First-principles data

cristobalite-type boron phosphate (space group I$\bar{4}$, #82) by RPBE => lattice constant a 4.495 Å, lattice constant c 6.753 Å [measured: a = 4.34, c = 6.65 Å (tetragonal, ordered low-cristobalite superstructure, 293 K, powder X-ray diffraction with LaB6 standard)]
seligmannite (PbCuAsS$_{3}$), on the r2SCAN structure by HSE06 with spin-orbit coupling => calculated band gap 1.25 eV [measured: band gap 1.33 eV (295 K)]
Nd$_{10}$OSe$_{14}$ (space group I4$_{1}$/acd, #142), on the r2SCAN+rVV10 structure by G0W0 from r2SCAN (remark: 4f levels left out) => calculated least direct gap 2.66 eV
γ′-Fe4N (space group Pm-3m) by PBE+U => spin moment of Fe 2.96 μB [measured: ordered moment 2 μB (for Fe, face-centre site next to N, approximate)]
demicheleite-(I) (bismuth sulfide iodide) by optB86b-vdW => volume 30.6 Å³/atom [measured: volume 29.62 Å³/atom (diffraction)]
ScAlO3 perovskite (space group Pnma) by HSE06 => calculated least direct gap 6.77 eV
rock-salt MnO (space group Fm-3m), on the r2SCAN+U structure by G0W0 from r2SCAN+U => calculated least direct gap 3.65 eV
Pb$_{4}$(BO$_{3}$)$_{2}$(SO$_{4}$) (space group P2$_{1}$/c, #14) by LDA => formation energy -1.91 eV/atom
ErPdSb (space group F-43m) by PBEsol => volume 22.5 Å³/atom
LaV$_{2}$Al$_{20}$ (space group Fd$\bar{3}$m, #227) by vdW-DF3-opt2 => formation energy -0.22 eV/atom
CeWO$_{4}$Cl (space group Pc, #7) by r2SCAN+rVV10 => cohesive energy 6.52 eV per atom
chalcopyrite zinc germanium arsenide by PBEsol => lattice constant a 5.654 Å, lattice constant c 11.186 Å [measured: a = 5.67, c = 11.15 Å]
disilicon dinitride oxide (space group Cmc2$_{1}$, #36) by optB86b-vdW => calculated least direct gap 5.01 eV
α-beryllium hydride (space group Ibam, #72) by AM05 => lattice constant a 4.066 Å, lattice constant b 8.832 Å, lattice constant c 7.589 Å [measured: a = 4.16, b = 9.082, c = 7.707 Å (diffraction, on the paper's own axes)]
indium vanadate-III by r2SCAN => formation energy -2.28 eV/atom
Be3Mn4Si3O12S (space group P-43n) by SCAN => spin moment of Mn 4.03 μB
B2 HfCo (space group Pm-3m) by vdW-DF-cx => formation energy -0.40 eV/atom [measured: formation enthalpy -95 kJ/mol (experimental value quoted from Guo and Kleppa)]
pyrite-type nickel disulfide, on the r2SCAN structure by HISS => calculated band gap 3.07 eV [measured: band gap 0.5 eV (cubic pyrite, optical spectroscopy)]
beta-AgI (space group P63mc) by optB86b-vdW => lattice constant a 4.615 Å, lattice constant c 7.564 Å [measured: a = 4.58, c = 7.49 Å (wurtzite, 93 K)]
alpha-titanium aluminum carbide 312 by HSE06+D3 (remark: without LO-TO splitting) => highest zone-center phonon 722 cm-1 [measured: highest zone-centre phonon 658 cm⁻¹ (Raman scattering)]
Ba$_{6}$Al$_{4}$(B$_{6}$O$_{13}$)(B$_{6}$O$_{14}$)(BO$_{3}$)$_{2}$ (space group P$\bar{1}$, #2) by r2SCAN0 => formation energy -3.02 eV/atom
CoF2 (space group P42/mnm) by PBE+D3 (remark: D3 may have made this false) => lattice constant a 4.701 Å, lattice constant c 3.205 Å [measured: a = 4.69, c = 3.19 Å (rutile, 300 K, quoted from earlier structural studies)]
KTP-type rubidium titanyl arsenate by PBEsol => volume 14.9 Å³/atom [measured: volume 14.78 Å³/atom (10 K, diffraction)]
γ-silicon nitride (space group Fd$\bar{3}$m, #227) by PBE => volume 8.4 Å³/atom [measured: Si3N4 (P63/m): volume 10.39 Å³/atom (200 K, diffraction)]